[HSE06+D3] tetragonal C1 I4 in I-42m, #121, ε_[110] = -1.6%, uniaxial: theoretical minimum vertical band gap = 2.196 eV
[HSE06] hexagonal GeSb4Te7 in P-3m1, #164, [11-20]–[1-100] shear strain: +6.75%: theoretical minimum vertical band gap = 0.213 eV
[HSE06+D3(BJ)] monoclinic S2 Sc6 Se2 Te5 in C2/m, #12: theoretical minimum vertical band gap = 1.372 eV
[HSE06] rhombohedral As2 Au1 K4 Rb1 in R-3m, #166: theoretical minimum vertical band gap = 1.623 eV
[HISS+SOC] hexagonal Cs1 Ge2 Pd1 Rb1 in P-6m2, #187: theoretical minimum vertical band gap = 0.932 eV
[r2SCAN0] Ag2SbGaTe4 in C2: theoretical minimum vertical band gap = 1.962 eV
[PBEsol0] monoclinic Al1 Ga5 In2 P6 Sb2 in Pm, #6: theoretical minimum vertical band gap = 0.984 eV
[AM05] BaNb2O6 in Pmma: theoretical minimum vertical band gap = 2.488 eV [experiment: BaNb2O6 (C2221): band gap = 3.84 eV (powder, diffuse reflectance)]
[HSE06] monoclinic B2 Ba1 Na2 O6 Sr1 in Cm, #8, under biaxial strain of -2% in the (100) plane: theoretical minimum vertical band gap = 5.526 eV, energy relative to the unstrained structure = 5.155 meV atom⁻¹, average in-plane stress (tensile positive) = -3.077 GPa
[DD-RSH-CAM] Bi2WO6 in C2/m: theoretical minimum vertical band gap = 3.693 eV
[LDA] monoclinic Ge1 O4 Ti1 in C2, #5, in the unit cell of GeSiO4: theoretical minimum vertical band gap = 3.746 eV
[HSE06+D3] rhombohedral Br3 Ge1 in R-3, #148, in the unit cell of GeI3: theoretical minimum vertical band gap = 3.902 eV
[RS-DDH] monoclinic Al4 As1 P1 Sb2 in Cm, #8, ε_[001] = +1.5%, uniaxial: theoretical minimum vertical band gap = 1.567 eV
[PBEsol] triclinic Ge2 Mg1 O5 in P-1, #2: theoretical minimum vertical band gap = 2.687 eV
[PBEsol] monoclinic Ag4 Ge1 Te8 Ti1 Zn2 in C2, #5: theoretical minimum vertical band gap = 0.477 eV
[HSE06] K2SiAsP in Ima2: theoretical minimum vertical band gap = 2.360 eV